Simulation summary

MACE-MPA-0 (machine-learned potential) gives BaCuZn₃ [Pm-3m, #221] a Hill shear modulus of 20.19 GPa, a Hill-averaged Young's modulus of 51.74 GPa, a C11 of 97.47 GPa, a C12 of 10.41 GPa, a C44 of 11.38 GPa and an isotropic Poisson ratio (VRH) of 0.281.
GGA-PBEsol gives CdZn3Te4 [P-4m2] a Hill shear modulus of 21.15 GPa, a Hill-averaged Young's modulus of 55.38 GPa, a C11 of 81.61 GPa, a C12 of 23.93 GPa and a C13 of 39.33 GPa.
SevenNet-l3i5 (machine-learned potential) gives Ti₃SnC [Pm-3m, #221] a Hill shear modulus of 61.03 GPa, a Hill-averaged Young's modulus of 162.8 GPa, a C11 of 290.0 GPa, a C12 of 100.5 GPa, a C44 of 45.13 GPa and an isotropic Poisson ratio (VRH) of 0.334.
EAM (force field) gives MgZrPd₂ [Fm-3m, #225] a Hill shear modulus of 33.82 GPa, a Hill-averaged Young's modulus of 93.57 GPa, a C11 of 146.8 GPa, a C12 of 127.1 GPa, a C44 of 72.07 GPa and an isotropic Poisson ratio (VRH) of 0.383.
MACE-MPA-0 (machine-learned potential) predicts that Sr₂CaHf₃O₉ [Pm, #6] has a Hill shear modulus of 89.89 GPa, a Hill-averaged Young's modulus of 226.7 GPa, an isotropic Poisson ratio (VRH) of 0.261, an isotropic aggregate VP of 6.173 km/s, a polycrystalline shear wave velocity of 3.512 km/s and a Debye temperature ΘD from the average sound velocity of 487.0 K.
PET-MAD-S 1.6 (machine-learned potential) predicts that Cu₂SiTe₃ [Cm, #8] (Cm order) has a Hill shear modulus of 19.62 GPa, a Hill-averaged Young's modulus of 52.65 GPa, an ω_max(Γ) of the simulation cell of 346.9 cm⁻¹, an energy difference ΔE with respect to the Cc ordered configuration of 63.60 meV atom⁻¹, an isotropic Poisson ratio (VRH) of 0.342 and an isotropic aggregate VP of 3.792 km/s.
MACE-MPA-0 (machine-learned potential) gives YSc₂Se₃ [P-3m1, #164] a Hill shear modulus of 36.53 GPa, a Hill-averaged Young's modulus of 93.65 GPa, a C11 of 118.8 GPa, a C12 of 38.40 GPa, a C13 of 58.32 GPa and a C33 of 96.12 GPa.
PET-OMat-S (machine-learned potential) gives SrNiPdSi [P-3m1, #164] a Hill shear modulus of 23.63 GPa, a Hill-averaged Young's modulus of 63.78 GPa, a relative energy E_rel (reference: R3m structure) of 1.10 meV atom⁻¹, an isotropic Poisson ratio (VRH) of 0.350, an isotropic aggregate VP of 4.191 km/s and a polycrystalline shear wave velocity of 2.015 km/s.
SevenNet-l3i5 (machine-learned potential) gives Sr2Pt [R-3m] a Hill shear modulus of 6.46 GPa, a Hill-averaged Young's modulus of 16.99 GPa, a C11 of 27.53 GPa, a C12 of 11.66 GPa, a C13 of 10.55 GPa and a C33 of 19.26 GPa.
MACE-MPA-0 (machine-learned potential) predicts that rutile hafnium oxide has a Hill shear modulus of 103.4 GPa, a Hill-averaged Young's modulus of 266.6 GPa, a C11 of 265.3 GPa, a C12 of 177.0 GPa, a C13 of 148.2 GPa and a C33 of 455.3 GPa. In the lab, HfO2 (P21/c) shows a shear modulus of 109.2 GPa (powder, sonic resonance at room temperature). In the lab, HfO2 (monoclinic, P21/c) shows a Young's modulus of 240 GPa (298 K).
MACE-MPA-0 (machine-learned potential) gives HfZrMoN₂ [Cm, #8] a Hill shear modulus of 104.2 GPa, a Hill-averaged Young's modulus of 271.9 GPa, an isotropic Poisson ratio (VRH) of 0.305, an isotropic aggregate VP of 6.124 km/s, a polycrystalline shear wave velocity of 3.242 km/s and a Debye temperature ΘD from the average sound velocity of 456.6 K.
MACE-MPA-0 (machine-learned potential) predicts that Na4AlGa3O8 [P1] has a Hill shear modulus of 36.15 GPa, a Hill-averaged Young's modulus of 93.38 GPa, an isotropic Poisson ratio (VRH) of 0.292, an isotropic aggregate VP of 5.927 km/s, a polycrystalline shear wave velocity of 3.215 km/s and a Debye temperature ΘD from the average sound velocity of 448.1 K.
PET-OMat-S+D3(BJ) (machine-learned potential) gives magnesium indium sulfide (MgIn₂S₄) [R-3m, #166] a Hill shear modulus of 16.78 GPa, a Hill-averaged Young's modulus of 44.11 GPa, a C11 of 82.24 GPa, a C12 of 37.88 GPa, a C13 of 18.31 GPa and a C33 of 56.17 GPa.
PET-OMat-S (machine-learned potential) predicts that Co₅NiIn₆ [Cmmm, #65] has a Hill shear modulus of 40.46 GPa, a Hill-averaged Young's modulus of 108.9 GPa, an isotropic Poisson ratio (VRH) of 0.346, an isotropic aggregate VP of 4.275 km/s, a polycrystalline shear wave velocity of 2.074 km/s and a Debye temperature ΘD from the average sound velocity of 279.3 K.
MACE-MPA-0 (machine-learned potential) predicts that Hg7Ag2 [P-31m] (on the lattice of Au7Ag2) has a Hill shear modulus of 22.95 GPa, a Hill-averaged Young's modulus of 65.83 GPa, a C11 of 207.8 GPa, a C12 of 154.0 GPa, a C13 of 142.6 GPa and a C33 of 210.4 GPa.
PET-OMat-S (machine-learned potential) predicts that Pd₃Co₂ [Cmmm, #65] has a Hill shear modulus of 63.59 GPa, a Hill-averaged Young's modulus of 168.9 GPa, an isotropic Poisson ratio (VRH) of 0.328, an isotropic aggregate VP of 4.855 km/s, a polycrystalline shear wave velocity of 2.456 km/s and a Debye temperature ΘD from the average sound velocity of 342.0 K.
PET-OMat-S (machine-learned potential) gives PdNiIn2Bi [P3m1] a Hill shear modulus of 18.31 GPa, a Hill-averaged Young's modulus of 50.68 GPa, a C11 of 107.0 GPa, a C12 of 65.73 GPa, a C13 of 63.35 GPa and a C33 of 74.64 GPa.
PET-OMAD-S+D3(BJ) (machine-learned potential) predicts that Sc₂Bi₂Sb₂S₉ [Cm, #8] has a Hill shear modulus of 25.45 GPa, a Hill-averaged Young's modulus of 64.27 GPa and an isotropic Poisson ratio (VRH) of 0.263.
PET-OMat-S (machine-learned potential) gives Ir₃Co₂ [I4/mmm, #139] a Hill shear modulus of 163.9 GPa, a Hill-averaged Young's modulus of 403.1 GPa, a C11 of 494.3 GPa, a C12 of 84.77 GPa, a C13 of 172.5 GPa and a C33 of 389.5 GPa.
MACE-MPA-0 (machine-learned potential) gives Hg₂SiSe₄ [I-42m, #121] (on the lattice of Hg2SiS4) a Hill shear modulus of 8.26 GPa, a Hill-averaged Young's modulus of 23.55 GPa, a C11 of 69.24 GPa, a C12 of 43.82 GPa, a C13 of 51.52 GPa and a C33 of 51.72 GPa.
r²SCAN predicts that Rb2Sn2PBi [P3m1] has a Hill shear modulus of 13.18 GPa, a Hill-averaged Young's modulus of 33.63 GPa, a C11 of 42.38 GPa, a C12 of 18.95 GPa, a C13 of 16.24 GPa and a C33 of 38.28 GPa.
r2SCAN+D3(BJ) gives neon (Ne) [Fm-3m, #225] a Hill shear modulus of 2.33 GPa, a Hill-averaged Young's modulus of 5.92 GPa, a C11 of 6.13 GPa, a C12 of 3.39 GPa and a C44 of 3.33 GPa.
PET-OMat-S (machine-learned potential) gives Zr₃Ni₂Si₃Ge [Cm, #8] a Hill shear modulus of 71.76 GPa, a Hill-averaged Young's modulus of 185.1 GPa, an isotropic Poisson ratio (VRH) of 0.290, an isotropic aggregate VP of 6.147 km/s, a polycrystalline shear wave velocity of 3.345 km/s and a Debye temperature ΘD from the average sound velocity of 443.1 K.
GGA-PBEsol gives Pb₃MgS₄ [Cmmm, #65] a Hill shear modulus of 33.15 GPa, a Hill-averaged Young's modulus of 84.66 GPa, a median optical transition energy of 3.192 eV, an isotropic Poisson ratio (VRH) of 0.277, an isotropic aggregate VP of 3.985 km/s and a polycrystalline shear wave velocity of 2.213 km/s.